Calculated properties

| compound | space group | case | lab value | method | remark | result |
|---|---|---|---|---|---|---|
| SrAuCuSi₂ | I4̄m2 | Ni_Cu defect, 1 in every 5 substituted | - | DFT-r2SCAN | - | density of states within about 0.4 eV of the Fermi level 0.351 states/eV per atom |
| Mg₃La₃AuIn₂ | P31m | v_La⁰ defect, periodic cell with 27 atoms | - | DFT-HSE06 | - | density of states within about 0.4 eV of the Fermi level 0.713 states/eV per atom |
| EuZn2Sn2 | P4/nmm | - | a = 4.528, c = 11.37 Å (X-ray diffraction) | DFT-PBEsol | - | lattice constant a 4.528 Å; lattice constant c 11.13 Å; density 7.573 g/cm³; mean distance to the nearest neighbour 2.793 Å; shortest distance between two atoms 2.547 Å |
| Zr₃VTe₈ | R3̄m | - | - | r2SCAN+D3(BJ) | - | volume 31 Å³ per atom |
| CrCo₂(001) surface | Cmcm | 5.9 Å thick film | - | PBEsol+DMFT | - | largest lasting moment of a d shell in the paramagnet 1.040 μB; largest instantaneous moment of a d shell 2.433 μB; mass enhancement of the quasiparticles 1.827 |
| Ba2Ag3HgGa6 | P-6m2 | - | - | HSE12s | doubtful | energy of mixing from BaAg2Ga3 and BaHg2Ga3 in the P6/mmm structure -5.132 meV/atom |
| TiAu₈ | I4/mmm | v_Au⁰ defect (next to 11 Au and 1 Ti), 27-atom supercell, Au-rich conditions | - | DFT-r2SCAN | - | formation energy 0.5 eV |
| CaMg₆Y | P6̄m2 | v_Mg⁰ defect (site 2 of 2), pure-element reservoirs, 48-atom supercell | - | SevenNet-0 (machine-learned potential) | - | formation energy 0.7 eV |
| ordered In₀.₅Al₀.₅As₀.₃₇₅Sb₀.₆₂₅ | Cm | Cuᵢ⁰ defect, periodic cell with 32 atoms | - | DFT-HSE06 | - | calculated widest gap near the Fermi level 0.623 eV; calculated gap between filled and empty levels 0.000 eV |
| ordered Mg₂Al₀.₅Ga₁.₅Te₂Se₃ | Cm | - | - | rev-vdW-DF2 | - | mean distance from Ga to its 4 nearest neighbours 2.553 Å; mean distance from Al to its 4 nearest neighbours 2.525 Å |
| silver copper sulfide | Cmcm | Cu_Ag⁰ defect, pure-element reservoirs, 24-atom supercell | - | PET-OMAD-S (machine-learned potential) | - | formation energy 0.0 eV |
| Mg₂PdGa₃(101̄0) surface | P6₃/mmc | 4.5 Å thick film | - | r2SCAN+D3(BJ) | doubtful | density of states within about 0.2 eV of the Fermi level 0.452 states/eV per atom |
| Ti4InSnC2 | P-6m2 | Mg substituting for In, 1 in 4 | - | r2SCAN+SOC | doubtful: it includes the strain energy of another functional's geometry | substitution energy 0.7 eV |
| Ba₂MgSn₆(101̄0) surface | P3̄m1 | 12.0 Å thick film | - | DFT-r2SCAN | doubtful | density of states within about 0.2 eV of the Fermi level 0.355 states/eV per atom |
| MoSi2-type Ti2Pd | I4/mmm | Ge substituting for Pd, 1 in 9 | - | DFT-PBEsol | - | density of states within about 0.4 eV of the Fermi level 0.835 states/eV per atom |
| CaPtZnAl₂(100) surface | I4mm | 12.4 Å thick film | - | DFT-r2SCAN | - | work function 3.9 eV |
| PdAl | P213 | - | a = 4.867 Å (FeSi type (B20), high-temperature phase) | DFT-r2SCAN | - | lattice constant a 4.864 Å |
| Si₁₅Cl | R3̄m | closely spaced impurity pair | - | WC | - | calculated widest gap near the Fermi level 0.205 eV; calculated gap between filled and empty levels 0.000 eV |
| In₃P₂As(101̄0) surface | P6₃mc | 7.3 Å thick film | - | DFT-HSE06 | - | calculated smallest direct gap 1.708 eV |
| Sr2N2I | P-1 | - | - | BEEF-vdW | - | density of states within about 0.4 eV of the Fermi level 0.423 states/eV per atom |
| AuCrTe₂(112̄0) surface | R3̄m | 7.9 Å thick film | - | DFT-HSE06 | - | net magnetic moment 0.8 μB per atom |
| Fe₁₆IrAu | C2/m | - | - | DFT-PBEsol | - | net magnetic moment 2.1 μB per atom |
| Ir₂Co(100) surface | C2/m | 4.7 Å thick film | - | DFT-r2SCAN | - | net magnetic moment 1.0 μB per atom |
| Mg2Zn6S2Te5I | P1 | close pair | - | HISS | - | calculated gap between filled and empty levels 1.804 eV |
| Mg₂NiCu₃ | R3̄m | Ni_Cu⁰ defect, periodic cell with 24 atoms | - | DFT (LDA) | - | density of states within about 0.4 eV of the Fermi level 0.459 states/eV per atom |
| BaPtAl₂(001) surface | Cmcm | 11.0 Å thick film | - | rMS-RPBEl | - | density of states within about 0.2 eV of the Fermi level 0.583 states/eV per atom |
| ordered NaTaSe₀.₅S₁.₅(112̄0) surface | P3m1 | 8.5 Å thick film | - | HISS | - | work function 3.6 eV |
| La2Ir | - | (10-10) film, about 11 Å thick | - | DFT-r2SCAN | - | density of states within about 0.2 eV of the Fermi level 0.927 states/eV per atom |
| FeNi₂ | Cmcm | - | - | DFT-PBEsol | - | longitudinal speed of sound in a polycrystal 6.273 km/s; transverse speed of sound in a polycrystal 3.377 km/s; elastic Debye temperature 509.9 K |
| Zr₃CoNi₂Al₃(101̄0) surface | P6̄2m | 11.7 Å thick film | - | DFT-r2SCAN | - | work function 3.7 eV |
| La₂YB₆ | R3̄m | - | - | DFT-PBEsol | - | density 6.159 g/cm³; mean distance to the nearest neighbour 2.134 Å; lattice constant a 5.703 Å; lattice constant c 12.39 Å; mean distance from Y to its 12 nearest neighbours 2.791 Å; mean distance from La to its 12 nearest neighbours 2.816 Å |
| MgSiO3 post-perovskite | Cmcm | Nb substituting for Si, 1 in 12 | - | MGGAC | - | net spin moment of the cell 1.005 μB; largest spin moment on one atom 0.739 μB |